First-principles data

According to DFT (LDA), CsRbAu2O4 (Amm2, #38) has an average high-frequency dielectric constant of 3.510 and a long-wavelength index of refraction (isotropic average) of 1.873.

At the DFT-PBEsol level, Ag2InF5 (Immm, #71) (remark: doubtful) shows an average high-frequency dielectric constant of 3.230 and a long-wavelength index of refraction (isotropic average) of 1.797.

According to DFT-PBEsol, Pt2SnSiS2 (P2_1, #4) (remark: doubtful) has an average high-frequency dielectric constant of 17.38 and a long-wavelength index of refraction (isotropic average) of 4.168.

According to DFT-PBEsol, Ga2Al2As3Sb (Fmm2, #42) (remark: doubtful) has an average high-frequency dielectric constant of 12.69, a κl,avg (300 K) of 24.09 W/(m·K), an isotopically pure lattice thermal conductivity κ_pure at 300 K, averaged over x, y and z of 24.42 W/(m·K) and a long-wavelength index of refraction (isotropic average) of 3.562.

According to AM05, Ga5BN6 (P3m1, #156) has an average high-frequency dielectric constant of 5.695, a long-wavelength index of refraction (isotropic average) of 2.386 and a refractive index difference ne − no of -0.018.

At the DFT (LDA) level, RaSnO3 (Pm-3m, #221) (remark: doubtful: the k-mesh, or the interpolation on it, may be too coarse) shows an average high-frequency dielectric constant of 5.485.

At the SOGGA level, potassium tetrabromomercurate (C2/m, #12) shows an average high-frequency dielectric constant of 3.654 and a long-wavelength index of refraction (isotropic average) of 1.911.

According to DFT (r2SCAN), MgZn3S2SeTe (Pm, #6) has an average high-frequency dielectric constant of 5.753 and a long-wavelength index of refraction (isotropic average) of 2.399.

At the DFT-PBEsol level, IGZO (R3m, #160) (-1.5% axial strain in the [1-100] direction) (remark: doubtful) shows an average high-frequency dielectric constant of 4.614 and a long-wavelength index of refraction (isotropic average) of 2.148. When unstrained InGaZnO4 (phase not stated) is measured, the electronic permittivity is 3.6.

At the AM05 level, zirconium germanate (I4_1/a, #88) shows an average high-frequency dielectric constant of 4.893, a long-wavelength index of refraction (isotropic average) of 2.212 and a refractive index difference ne − no of -0.060.

According to DFT-PBEsol, CsLi2Au3Br6 (C2/m, #12) has an average high-frequency dielectric constant of 3.735 and a long-wavelength index of refraction (isotropic average) of 1.933.

According to r2SCAN+D3(BJ)-ATM, alpha-Ga2O3 (R-3c) has an average high-frequency dielectric constant of 4.005, a long-wavelength index of refraction (isotropic average) of 2.001 and a refractive index difference ne − no of -0.030. Measurements on Ga2O3 (R-3c) find an electronic permittivity of 3.69 (α, corundum). Measurements on Ga2O3 (R-3c) find a refractive index of 2.01 (film, 269 nm, at 633 nm, spectroscopic ellipsometry).

According to LDA+U, BaZrP2O8 (P-3m1, #164) has an average high-frequency dielectric constant of 3.132, a long-wavelength index of refraction (isotropic average) of 1.770 and a refractive index difference ne − no of -0.008.

At the DFT-PBEsol level, brownmillerite barium indate (-1.2% axial strain in the [100] direction) (remark: doubtful) shows an average high-frequency dielectric constant of 4.661 and a long-wavelength index of refraction (isotropic average) of 2.159.

According to DFT (r2SCAN), K2TlIn3Br6 (C2, #5) has an average high-frequency dielectric constant of 4.204 and a long-wavelength index of refraction (isotropic average) of 2.050.

At the DFT-PBEsol level, CuAl3P2S2 (P-4m2) (remark: doubtful) shows an average high-frequency dielectric constant of 7.650, a κl,avg (300 K) of 11.73 W/(m·K), a κL perpendicular to c at 300 K of 14.13 W/(m·K), a c-axis lattice thermal conductivity at 300 K of 6.939 W/(m·K), an isotopically pure lattice thermal conductivity κ_pure at 300 K, averaged over x, y and z of 11.78 W/(m·K) and a long-wavelength index of refraction (isotropic average) of 2.766.